Ti₂Sb (titanium antimonide) (space group No. 139)
functional: r2SCAN+rVV10
formation enthalpy: -0.6 eV/atom

SrLiBr₂Cl (space group No. 62)
functional: r2SCAN
r2SCAN electronic dielectric constant: 3.20

FeAl (space group P4/mmm)
functional: r2SCAN
V/N: 13 A^3/atom
measured: FeAl (Pm-3m): volume 12.32 Å³/atom (diffraction)

HgSnCl6 (space group P312)
functional: r2SCAN+rVV10
magnetization M: 0.0 μ_B/atom

K-La-Ir-Ga compound KLaIr₄Ga₄ (space group No. 123)
functional: PBE
calculated energy gap: 0.0 eV

Rh-Ir-Al compound RhIr₃Al₄ (space group No. 139), H interstitial
functional: r2SCAN
interstitial hydrogen binding energy: -1.22 eV
relaxation volume of one H interstitial: 4.4 Å³
total magnetic moment of the cell with one extra H atom relative to the pristine cell: 0.00 Bohr magnetons

MgB₂H₂F₆ (space group No. 148)
functional: r2SCAN
magnetization M: 0.0 μ_B/atom

KNi2As2 (space group I4/mmm)
functional: r2SCAN
calculated density: 5.06 g/cc
E_coh per atom: 3.62 eV/atom
N(EF): 0.53 per eV per atom

Na₂HfCl₆ (sodium hafnium chloride) (space group No. 14), substitutional S on the Cl site
functional: r2SCAN+rVV10, against HSE06's band edges
donor ionization energy ΔED from the conduction band edge: 3.57 eV
height of the impurity acceptor level above the valence-band edge: 2.37 eV
depth ΔE of the deepest defect level from the closer of Ec and Ev: 2.37 eV

Ni₄Ga₃Ge (nickel gallium germanide) (space group No. 146)
functional: r2SCAN
V/N: 12 A^3/atom

hexagonal Li2O2 (space group P63/mmc)
functional: r2SCAN
V/N: 8 A^3/atom
measured: volume 8.37 Å³/atom (diffraction)

La₄InTe₃ (lanthanum indium telluride) (space group No. 221)
functional: r2SCAN+rVV10
formation enthalpy: -1.6 eV/atom

Rh on 1-plane ZnS on Si(110)
functional: PBE
ΦBn: 1.08 eV
work of separation per unit area: 1.93 J m-2
pinning parameter S: 0.16

ThAuSn (space group P63mc)
functional: r2SCAN+rVV10
magnetization M: 0.0 μ_B/atom

In₂O₅C (space group No. 8)
functional: QSGW
calculated energy gap: 4.6 eV

CuSe₂Br (space group No. 14)
functional: r2SCAN+rVV10
V/N: 25 A^3/atom